Simulation summary

AlGaTe$_{2}$ [Cm] by r2SCAN+D3(BJ) -> calculated lowest direct band-gap energy E$_{dir}$ 1.526 eV
Pb$_{4}$Sn$_{3}$S$_{2}$Te$_{5}$ [Cm] by GGA-PBEsol -> average volume per atom 30.1 Å^3/atom
ZnCdHg$_{4}$Se$_{2}$Te$_{4}$ [C2] by r2SCAN+rVV10 -> heat of formation -0.27 eV atom⁻¹
InGa3PNBi2 [Pmm2] by r²SCAN -> DOS within ~0.2 eV of E$_{F}$ 0.202 states/eV per atom
Mg4BC [P-3m1], P-3m1 order with 100% unlike pairs by HSE (remark: doubtful: it includes the strain energy of another functional's geometry) -> ΔE vs. P3m1 order -0.152 meV atom⁻¹
Mn$_{3}$Cr$_{3}$Ge$_{2}$ [R32] by HSE -> lowest zone-center optical phonon frequency (negative if imaginary) 141.2 1/cm
Ca$_{3}$Ti$_{2}$O$_{7}$ [Cmc2$_{1}$], ε$_{biax}$ = +1.5% in the (001) plane by GGA-PBEsol -> calculated energy gap 2.49 eV [experiment: unstrained Ca3Ti2O7 (Cmc21): band gap 3.94 eV (single crystal, 300 K, optical absorption)]
NbPt2 [Immm] by MACE-MPA-0 (machine-learned potential) -> G$_{VRH}$ 100.1 GPa, modulus of elasticity (Hill average) 264.3 GPa, Poisson's ratio ν$_{H}$ in the Hill approximation 0.321, v$_{L}$ (polycrystal) 4.805 km/s, transverse acoustic velocity v$_{T}$ in polycrystalline form 2.469 km/s, Θ$_{D}$ (elastic) 324.8 K
Li$_{3}$SbO$_{4}$ [P$\bar{4}$3n] by HSE -> calculated lowest direct band-gap energy E$_{dir}$ 4.176 eV
C$_{3}$H$_{12}$AlN [R3m], at 2 GPa by rVV10 -> average volume per atom 8.2 Å^3/atom
C$_{6}$H$_{7}$N$_{3}$OS [P2$_{1}$/c], at 3 GPa by rVV10 -> calculated energy gap 2.01 eV
CCl$_{3}$F$_{3}$Ge [C2/m], at the lattice parameters of CCl$_{3}$F$_{3}$Si by r2SCAN+rVV10+SOC (remark: doubtful) -> hole conductivity effective mass (directional harmonic mean) 3.191 mₑ